compound  space group  case  method  remark  result  expt.
ferric arsenate  C2, no. 5  point defect Mn(Fe), 1/4 substitution  DD-RSH-CAM  -  calculated widest gap near the Fermi level 6.632 eV; calculated gap between filled and empty levels 6.632 eV; net spin moment of the cell 1 μB; largest spin moment on one atom 4.283 μB  -
strontium dialuminate  C2/c, no. 15  point defect Ca(Sr), 1/4 substitution  DD-RSH-CAM  -  calculated widest gap near the Fermi level 8.116 eV; calculated gap between filled and empty levels 8.116 eV  SrAl4O7 (C2/c): optical gap 5.11 eV (powder, doped with 15% Dy3+, combustion synthesis, UV absorption)
SbGaS2Te  Cc, no. 9  point defect Se(Te), 1/6 substitution  HSE06  -  calculated widest gap near the Fermi level 1.774 eV; calculated gap between filled and empty levels 1.774 eV  -
lanthanum zirconate  Fd-3m, no. 227  point defect Se(O) (next to 4 La), 1/28 substitution  TPSSh  -  calculated widest gap near the Fermi level 4.832 eV; calculated gap between filled and empty levels 4.832 eV  -
PZO  Imma, no. 74  point defect Au(Pb), 1/8 substitution  LC-ωPBE  doubtful  calculated widest gap near the Fermi level 4.744 eV  -
cadmium telluride  -  point defect Hf(Cd), 1/16 substitution  r2SCAN+rVV10  doubtful: the moment doesn't fit the electron count, so bands are partly filled on this k-mesh  calculated widest gap near the Fermi level 1.335 eV; calculated gap between filled and empty levels 0.000 eV  undoped CdTe (F-43m): band gap 1.56 eV (bulk)
Ba2LaNbO6  P21/c, no. 14  point defect Nb(La)[0], 40-site supercell  HSE06  doubtful: the moment doesn't fit the electron count, so bands are partly filled on this k-mesh  calculated widest gap near the Fermi level 2.592 eV; calculated gap between filled and empty levels 0.000 eV; net spin moment of the cell 1.5 μB; largest spin moment on one atom 0.826 μB  -
barium chromate  I41/amd, no. 141  -  TPSSh  -  calculated widest gap near the Fermi level 3.358 eV; calculated gap between filled and empty levels 3.358 eV  BaCrO4 (Pnma): band gap 2.63 eV (powder, UV-visible diffuse reflectance)
CdI2-type silicon disulfide  -  -  LDA  -  calculated widest gap near the Fermi level 1.229 eV; calculated gap between filled and empty levels 1.229 eV  -
BeAs2  P21/c, no. 14  -  N12-SX  -  calculated widest gap near the Fermi level 1.480 eV; calculated gap between filled and empty levels 1.480 eV  -
Cu3PS4  Pmn21  I substituting for S (site 2 of 3), 1 in 16  HISS  -  calculated widest gap near the Fermi level 1.154 eV; calculated gap between filled and empty levels 1.154 eV; net spin moment of the cell 1 μB; largest spin moment on one atom 0.236 μB  -
Ba2Zn2AsSbF2  P4mm  -  HSE06  -  calculated widest gap near the Fermi level 0.528 eV; calculated gap between filled and empty levels 0.528 eV  -
Li5ReO6  C2/m, no. 12  point defect Cd(Li) (site 1 of 3), 1/20 substitution  HSE12s  -  calculated widest gap near the Fermi level 2.462 eV; calculated gap between filled and empty levels 0.110 eV; net spin moment of the cell 1 μB; largest spin moment on one atom 0.275 μB  -
strontium metasilicate  P-1, no. 2  -  optPBE-vdW  -  calculated widest gap near the Fermi level 4.557 eV; calculated gap between filled and empty levels 4.557 eV  -
rutile stannic oxide  P42/mnm, no. 136  point defect Au(Sn), 1/8 substitution  HSE06  doubtful: the run may have ended in a false, metastable or unconverged electronic or spin state  calculated widest gap near the Fermi level 1.430 eV; calculated gap between filled and empty levels 0.000 eV; net spin moment of the cell 0.000 μB; largest spin moment on one atom 0.000 μB  SnO2 (P42/mnm): band gap 3.6 eV (n-type)
Cd2Zn5S6Te  R3m  neutral S vacancy (site 5 of 6), 42-atom cell  B3LYP+SOC  -  calculated widest gap near the Fermi level 1.159 eV; calculated gap between filled and empty levels 1.159 eV  -
CaGa4O7  C2/c, no. 15  point defect Mo(Ca), 1/4 substitution  DD-r2SCANH  doubtful  calculated widest gap near the Fermi level 2.679 eV  -
Pb4O7Br  C2/m, no. 12  far configuration  HSE06  -  calculated widest gap near the Fermi level 0.313 eV; calculated gap between filled and empty levels 0.313 eV  -
Hf2ZrNi4Sb4  I-42m, no. 121  -  HSE06  -  calculated widest gap near the Fermi level 0.872 eV; calculated gap between filled and empty levels 0.872 eV  -
stannite Cu2HgSiTe4  -  point defect Au(Cu), 1/8 substitution  r2SCAN+D3(BJ)  -  calculated widest gap near the Fermi level 0.268 eV; calculated gap between filled and empty levels 0.268 eV  -
2H-ScCuO2  P63/mmc, no. 194  point defect Lu(Sc), doped with 12.5% lutetium  r2SCAN+D3(BJ)-ATM  -  calculated widest gap near the Fermi level 2.580 eV; calculated gap between filled and empty levels 2.580 eV  undoped ScCuO2 (phase not stated): optical gap 3.3 eV
beta-copper gallium oxide  -  point defect Al(Ga), 1/8 substitution  HSE12  -  calculated widest gap near the Fermi level 1.693 eV; calculated gap between filled and empty levels 1.693 eV  CuGaO2 (Pna21): optical gap 1.47 eV (at an unstated temperature, by diffuse reflectance, on a powder)
Hg2Mo2O7  P-1  Cd substituting for Hg (site 2 of 2), 1 in 8  LDA  -  calculated widest gap near the Fermi level 2.090 eV; calculated gap between filled and empty levels 2.090 eV  -
Ti4Pt3NiGe4  R3m  Co substituting for Ni, 1 in 4  r2SCAN+rVV10  -  calculated widest gap near the Fermi level 0.958 eV; calculated gap between filled and empty levels 0.000 eV  -